DFT results

At the r²SCAN level, a neutral Mg antisite on the Zn site (Mg_Zn) (site 2 of 3) in MgHgZn₃S₅ in Cm, monoclinic (cell size N_atoms = 30) shows a computed maximum gap around the Fermi energy of 1.545 eV and a computed E_gap (HOMO-LUMO) of 1.545 eV. According to PBEsol0, Cd₈Zn₃HgS₂Se₁₀ in P1, triclinic has a computed maximum gap around the Fermi energy of 2.041 eV and a computed E_gap (HOMO-LUMO) of 2.041 eV. According to HSE06@PBE, P at the As position (P_As) in zinc blende BAs (1/27 substitution) has a computed maximum gap around the Fermi energy of 1.830 eV and a computed E_gap (HOMO-LUMO) of 1.830 eV. Experimentally, undoped BAs (zincblende, F-43m) has a band gap of 1.82 eV. According to HSE, a neutral Mo vacancy (V_Mo) in WMoSe₄ in P6̄m2, hexagonal (cell size N_atoms = 24) has a computed maximum gap around the Fermi energy of 0.454 eV and a computed E_gap (HOMO-LUMO) of 0.135 eV. As measured, Mo0.5W0.5Se2 (monolayer, P63/mmc) has an optical gap of 1.57 eV (monolayer, 300 K, photoluminescence). According to GGA-PBEsol, neutral interstitial S (Sᵢ) in MgZn₂S₃ in P3m1, trigonal (cell size N_atoms = 24) has a computed maximum gap around the Fermi energy of 1.961 eV and a computed E_gap (HOMO-LUMO) of 1.961 eV. At the HSE06@PBE level, a neutral Sb antisite on the Al site (Sb_Al) (site 1 of 2) in GaAl₄Sb₅ in Imm2, orthorhombic (cell size N_atoms = 30) shows a computed maximum gap around the Fermi energy of 0.695 eV and a computed E_gap (HOMO-LUMO) of 0.622 eV. As measured, Al0.8Ga0.2Sb (alloy, F-43m) has a band gap of 1.49 eV (300 K, cast ingot, p-type 8.6e17 to 2.8e18 cm-3, optical). According to r²SCAN+rVV10, 1T-SnS₂ (ε_biaxial = +1.6%, strain plane (0001)) has a computed maximum gap around the Fermi energy of 1.500 eV and a computed E_gap (HOMO-LUMO) of 1.500 eV. In the lab, unstrained SnS2 (hexagonal, P-3m1) shows a band gap of 2.3 eV. At the BLYP level, a neutral Sb vacancy (V_Sb) in a sheet of GeBiSbTe₄ (cell size N_atoms = 28) shows a computed maximum gap around the Fermi energy of 0.673 eV and a computed E_gap (HOMO-LUMO) of 0.000 eV. According to PBE+D3(BJ), 8H-ZnS in P6₃mc, hexagonal has a computed maximum gap around the Fermi energy of 2.171 eV and a computed E_gap (HOMO-LUMO) of 2.171 eV. As measured, it has a band gap of 3.83 eV (8H). At the HSEsol level, tetragonal BaTiO3 in P4mm shows a computed maximum gap around the Fermi energy of 3.281 eV and a computed E_gap (HOMO-LUMO) of 3.281 eV. Experiment gives it a band gap of 3.2 eV (tetragonal, approximate). At the HSE06@PBE level, GeBi₂Sb₂Te₇ in P3̄m1, trigonal shows a computed maximum gap around the Fermi energy of 0.425 eV and a computed E_gap (HOMO-LUMO) of 0.425 eV. According to SCAN, Sn₂GeSiO₈ in Pmmm, orthorhombic has a computed maximum gap around the Fermi energy of 1.652 eV and a computed E_gap (HOMO-LUMO) of 1.652 eV. According to HSE06@PBE, Se at the S position (Se_S) (site 3 of 6) in Cd₂HgS₃ in P3m1, trigonal (1/18 substitution) has a computed maximum gap around the Fermi energy of 1.144 eV and a computed E_gap (HOMO-LUMO) of 1.144 eV. At the HSE level, KSn2Cl5 in I4/mcm shows a computed maximum gap around the Fermi energy of 3.817 eV and a computed E_gap (HOMO-LUMO) of 3.817 eV. According to r²SCAN, Y2TaNbO8 in C2 has a computed maximum gap around the Fermi energy of 4.160 eV and a computed E_gap (HOMO-LUMO) of 4.160 eV. According to r²SCAN, C substituting for Ge (site 4 of 4) in Ge2Si5 in Imm2 (1 in 8) has a computed maximum gap around the Fermi energy of 0.208 eV and a computed E_gap (HOMO-LUMO) of 0.208 eV. According to HSE, Si at the Ga position (Si_Ga) (site 5 of 8) in Ga₈Se₅S₃ in P3m1, trigonal (Si doping level: 12.5%) (remark: doubtful) has a computed maximum gap around the Fermi energy of 0.813 eV, a M_tot per cell of 0.440 Bohr magnetons and a maximum local spin moment of 0.072 Bohr magnetons. According to GGA-PBE, Nb at the Ti position (Nb_Ti) (site 3 of 3) in ZrTi₃O₈ in Pm, monoclinic (1/6 substitution) (remark: doubtful: the moment doesn't fit the electron count, so bands are partly filled on this k-mesh) has a computed maximum gap around the Fermi energy of 2.812 eV and a computed E_gap (HOMO-LUMO) of 0.000 eV. At the HSE06@PBE level, InGa₃O₆ in Cm, monoclinic shows a computed maximum gap around the Fermi energy of 2.880 eV and a computed E_gap (HOMO-LUMO) of 2.880 eV. In the lab, (In0.25Ga0.75)2O3 (alloy) shows a band gap of 4.55 eV (film). According to r²SCAN, a neutral Te antisite on the Se site (Te_Se) (3-fold site) in SnGe₃Se₂Te₂ in Pm, monoclinic (cell size N_atoms = 32) has a computed maximum gap around the Fermi energy of 0.405 eV and a computed E_gap (HOMO-LUMO) of 0.405 eV. At the GGA-PBE level, rock salt PbTe in Fm3̄m, cubic shows a computed maximum gap around the Fermi energy of 0.717 eV and a computed E_gap (HOMO-LUMO) of 0.717 eV. When PbTe (Fm-3m) is measured, the band gap is 0.31 eV (cubic, 298 K). According to r²SCAN, a neutral Se vacancy (V_Se) in Pb₄S₃Se in R3̄m, rhombohedral (cell size N_atoms = 32) has a computed maximum gap around the Fermi energy of 0.250 eV and a computed E_gap (HOMO-LUMO) of 0.085 eV. At the PBE0@PBE level, Ge₃Si₃N₈ in Imm2, orthorhombic shows a computed maximum gap around the Fermi energy of 3.960 eV and a computed E_gap (HOMO-LUMO) of 3.960 eV. According to vdW-DF, WMo₂S₄Se₂ in P3m1, trigonal has a computed maximum gap around the Fermi energy of 0.568 eV and a computed E_gap (HOMO-LUMO) of 0.568 eV.